Calculated properties

Ga<sub>8</sub>Se<sub>7</sub>S (P3m1, no. 156) | PET-MAD-S 1.6+D3(BJ) (machine-learned potential) (remark: without LO-TO splitting) | highest Γ-point phonon frequency 329 cm-1
Fe<sub>3</sub>NiAs<sub>4</sub> (Pm, no. 6) | DFT (PBE) | heat of formation -0.24 eV atom⁻¹
MgCo<sub>6</sub>Ge<sub>6</sub> (P6/mmm, no. 191), (10-10) in-plane biaxial strain of +1% | DFT (PBE) | N(E) within ~0.4 eV of E<sub>F</sub> 0.631 states/eV per atom | energy relative to the unstrained structure 2.964 meV per atom | mean in-plane stress σ<sub>∥</sub> (positive = tensile) 3.373 GPa
NiCuAl<sub>4</sub> (P4/mmm, no. 123) | WC | N(E) within ~0.2 eV of E<sub>F</sub> 0.342 states/eV per atom
EuAg3Au2 (Cmmm) | DFT (PBEsol) | maximum site-projected spin moment 6.585 μ_B
GeSi5 (Pm), +3.6% shear strain between [010] and [001] | HSE06@PBE | calculated minimum direct band gap 1.080 eV
V4GeS8 (F-43m) | RPBE | N(E) within ~0.4 eV of E<sub>F</sub> 0.451 states/eV per atom | near-E<sub>F</sub> spin polarization -26.58 % | maximum site-projected spin moment 0.925 μ_B [observed: ordered moment 0.5 μB (for V, neutron diffraction)]
LiBeSb (P6<sub>3</sub>/mmc, no. 194) | DFT (PBE) | lowest optical phonon frequency at Γ (imaginary shown as negative) -83.50 cm-1 | mean clamped-ion dielectric constant 14.73 | polarization-averaged long-wavelength refractive index 3.838
PbBrI (P3m1, no. 156) | DFT-LDA (remark: without LO-TO splitting) | highest Γ-point phonon frequency 123 cm-1
PbAl<sub>2</sub>ZrO<sub>6</sub> (P4/mmm, no. 123), pressurized to 12 GPa | DFT (PBE) | atomic volume 9.9 Å^3/atom
YGa<sub>2</sub>AlN<sub>4</sub> (Pm, no. 6) | DFT (PBEsol) | cell length a 5.199 Å | b-axis length 3.306 Å | cell length c 5.856 Å | mass density 5.138 g cm⁻³ | avg. NN distance r<sub>NN</sub> 1.943 Å | cell angle beta (conventional cell) 90.98 degrees
PdSeS (Pca2<sub>1</sub>, no. 29), (001) in-plane biaxial strain of -0.75% | rVV10 | atomic volume 21.1 Å^3/atom
ZrTiTa4Si12 (P2) | DFT (PBEsol) | heat of formation -0.62 eV atom⁻¹
Mg<sub>4</sub>Zn<sub>3</sub>O<sub>7</sub> (R-3m, no. 166), (0001) in-plane biaxial strain of -1.2% | MACE-MPA-0 (machine-learned potential) | atomic volume 9.7 Å^3/atom
Ge2SbAlS5, sheet, +0.8% biaxial strain in its plane | HSE06 hybrid DFT | calculated minimum direct band gap 1.035 eV
Ge3Si2C (Imm2), +3% uniaxial strain along [001] | TPSS | N(E) within ~0.2 eV of E<sub>F</sub> 0.074 states/eV per atom
Cd<sub>2</sub>ZnF<sub>6</sub> (Immm, no. 71) | rev-vdW-DF2 | mass density 5.974 g cm⁻³ | avg. NN distance r<sub>NN</sub> 2.231 Å | cell length a 3.804 Å | b-axis length 5.328 Å | cell length c 11.09 Å | average nearest-neighbor distance at the 6-coordinate Cd site 2.335 Å
Hf<sub>2</sub>PtNiGe<sub>2</sub> (P-4m2, no. 115) | r2SCAN meta-GGA | average electron effective mass 0.67 m₀
Mg<sub>3</sub>Cd<sub>2</sub>Zn<sub>3</sub>O<sub>8</sub> (P3m1, no. 156), under uniaxial strain of +1.5% in the [1-100] direction | MACE-MPA-0 (machine-learned potential) | atomic volume 13.4 Å^3/atom
In<sub>2</sub>Ga<sub>3</sub>AlN<sub>6</sub> (Cm, no. 8), (100) in-plane biaxial strain of +1.2% | GFN1-xTB (tight binding) | energy relative to the unstrained structure 1.770 meV per atom | mean in-plane stress σ<sub>∥</sub> (positive = tensile) 1.663 GPa
Ba<sub>4</sub>Hf<sub>3</sub>ZrO<sub>10</sub>S<sub>2</sub> (P4mm, no. 99), (001) in-plane biaxial strain of -1% | MACE-MPA-0 (machine-learned potential) | atomic volume 16.6 Å^3/atom
CuAu-type CuInSe<sub>2</sub>, pressurized to 2 GPa | DFT (PBEsol) | atomic volume 23.4 Å^3/atom [observed: CuInSe2 (I-42d) at ambient pressure: volume 24.29 Å³/atom (diffraction)]
Sr<sub>2</sub>HfZrO<sub>6</sub> (I4/m, no. 87), under biaxial strain of -1.5% in the (001) plane, other dimensions fixed | DFT-LDA | calculated band-gap energy 3.78 eV
KAgAlF<sub>5</sub> (Pmmm, no. 47), applied [001]–[100] shear of +3.38% | DFT (PBEsol) (remark: doubtful) | hole effective mass m<sub>h</sub>* harmonically averaged over directions 4.955 m₀
Lu<sub>5</sub>Cr<sub>2</sub>In<sub>2</sub>Al<sub>2</sub> (Pbam, no. 55) | DFT (PBE) | atomic volume 22.4 Å^3/atom
NiPd (P-6m2, no. 187) | EAM (force field) | isotropic shear modulus μ (Hill approximation) 45.72 GPa | polycrystalline Young's modulus (Hill) 124.7 GPa | second-order elastic constant C<sub>11</sub> 228.4 GPa | second-order elastic constant C<sub>12</sub> 136.7 GPa | second-order elastic constant C<sub>13</sub> 98.55 GPa | second-order elastic constant C<sub>33</sub> 245.5 GPa
ThNiPb (P-62m) | PET-OMat-S (machine-learned potential) | second-order elastic constant C<sub>44</sub> 35.52 GPa | polycrystalline Poisson's ratio ν (Hill average) 0.352 | longitudinal wave speed c<sub>L</sub> in a polycrystal 3.314 km/s | transverse sound velocity v<sub>t</sub> of the polycrystalline aggregate 1.583 km/s | θ<sub>D</sub> from the mean sound velocity 186.8 K
K2Be2AsBi (P-6m2) | DFT (PBE) | hole effective mass m<sub>h</sub>* harmonically averaged over directions 0.225 m₀
In (I-43d, no. 220), under biaxial strain of -3% in the (001) plane, other dimensions fixed | r2SCAN meta-GGA (remark: doubtful: the k-mesh, or the interpolation on it, may be too coarse) | N(E) within ~0.2 eV of E<sub>F</sub> 0.435 states/eV per atom
TiVO<sub>4</sub> (Cmmm, no. 65) | DFT-LDA | net magnetization 0.16 μB per atom
SnCdSSe (R3m, no. 160), keeping the SnGeSSe lattice | r2SCAN meta-GGA | calculated band-gap energy 0.36 eV
BaSrRu<sub>2</sub>O<sub>6</sub> (Amm2, no. 38) | DFT (PBE) | heat of formation -1.73 eV atom⁻¹